DFT results

At the DFT (r2SCAN) level, Sn7Pt2Bi2Er9SmGe2SiO42 (space group C2/m) shows a shear elastic modulus of 105 GPa and a Young's modulus of 269 GPa. At the DFT (r2SCAN) level, Sc4YO (space group Cmcm) shows a shear elastic modulus of 42 GPa and a Young's modulus of 105 GPa. At the DFT (r2SCAN) level, NaLiB2C2 (space group P-6m2) shows a shear elastic modulus of 129 GPa and a Young's modulus of 301 GPa. At the r2SCAN+rVV10 level, ScBi3S6 (space group R-3) shows a shear elastic modulus of 16 GPa and a Young's modulus of 44 GPa. According to r2SCAN+rVV10, MoB2S4 (space group R-3m) has a shear elastic modulus of 45 GPa and a Young's modulus of 107 GPa. According to DFT (r2SCAN), ReAlO4 (space group C2/m) has a shear elastic modulus of 146 GPa and a Young's modulus of 370 GPa. At the r2SCAN+rVV10 level, InRuCoZr (space group F-43m) shows a shear elastic modulus of 89 GPa and a Young's modulus of 224 GPa. According to DFT (r2SCAN), InMg2 (space group P-62m) has a shear elastic modulus of 18 GPa and a Young's modulus of 47 GPa. According to r2SCAN+rVV10, MnCd2RbCsTe4 (space group Ima2) has a shear elastic modulus of 10 GPa and a Young's modulus of 26 GPa. At the DFT (r2SCAN) level, Zr3Lu4O12 (space group P-1) shows a shear elastic modulus of 82 GPa and a Young's modulus of 212 GPa. At the DFT (r2SCAN) level, InN (space group Pbam) shows a shear elastic modulus of 52 GPa and a Young's modulus of 138 GPa. At the r2SCAN+rVV10 level, SnAl3KP4 (space group R3m) shows a shear elastic modulus of 38 GPa and a Young's modulus of 95 GPa. According to r2SCAN+U, PdCuO2 (space group Pmmm) has a shear elastic modulus of 25 GPa and a Young's modulus of 71 GPa. According to r2SCAN+rVV10, Mg2Cu (space group Fddd) has a shear elastic modulus of 33 GPa and a Young's modulus of 85 GPa. According to DFT (r2SCAN), YSiS (space group P31m) has a shear elastic modulus of 51 GPa and a Young's modulus of 125 GPa. At the DFT (r2SCAN) level, Be3ZnTe4 (space group I2_12_12_1) shows a shear elastic modulus of 37 GPa and a Young's modulus of 91 GPa. According to DFT (PBEsol), Pd2InSb (space group P4/mmm) has a shear elastic modulus of 23 GPa and a Young's modulus of 66 GPa. At the DFT (r2SCAN) level, CoB (space group Pnma) shows a shear elastic modulus of 164 GPa and a Young's modulus of 422 GPa. According to DFT (r2SCAN), ordered Hf0.5Ti0.5O2 (space group P2_1) has a shear elastic modulus of 98 GPa and a Young's modulus of 251 GPa. According to DFT (r2SCAN), ordered RuIn0.5Ga2Al0.5 (space group Pnnm) has a shear elastic modulus of 67 GPa and a Young's modulus of 168 GPa. At the DFT (r2SCAN) level, Pd2SeI2 (space group P41212) shows a shear elastic modulus of 4 GPa and a Young's modulus of 11 GPa. According to DFT (r2SCAN), V2ZrAlO6 (space group R3) has a shear elastic modulus of 92 GPa and a Young's modulus of 240 GPa. According to DFT (r2SCAN), Y5Si2B8 (space group P4/mbm) has a shear elastic modulus of 106 GPa and a Young's modulus of 249 GPa. At the DFT (r2SCAN) level, NiSc4N4H (space group I4/mmm) shows a shear elastic modulus of 140 GPa and a Young's modulus of 339 GPa. According to DFT (r2SCAN), Ga2BeO4 (space group Pnma) has a shear elastic modulus of 89 GPa and a Young's modulus of 233 GPa. According to r2SCAN+rVV10, BiSbAs2 (space group R3m) has a shear elastic modulus of 28 GPa and a Young's modulus of 70 GPa. At the DFT (r2SCAN) level, TiSr2BaO5 (space group P4/ncc) shows a shear elastic modulus of 49 GPa and a Young's modulus of 121 GPa. At the DFT (PBEsol) level, Be2Ge5N8 (space group P2_1/m) shows a shear elastic modulus of 106 GPa and a Young's modulus of 260 GPa. At the DFT (r2SCAN) level, BaPd2P2 (space group I4/mmm) shows a shear elastic modulus of 43 GPa and a Young's modulus of 114 GPa. At the r2SCAN+rVV10 level, GaZnCu2Te4 (space group I-42m) shows a shear elastic modulus of 20 GPa and a Young's modulus of 53 GPa. At the DFT (r2SCAN) level, W2GdO6N (space group Pa-3) shows a shear elastic modulus of 19 GPa and a Young's modulus of 52 GPa. According to r2SCAN+U, Rh2O3(II)-type Cr2O3 has a shear elastic modulus of 127 GPa and a Young's modulus of 323 GPa. Measurements on Cr2O3 (R-3c) find a Young's modulus of 314 GPa (experimental value quoted through Pina et al.). Measurements on Cr2O3 (α-Al2O3 type (trigonal), R-3c) find a shear modulus of 123.2 GPa (single crystal, 293 K, Hill average, ultrasonic pulse).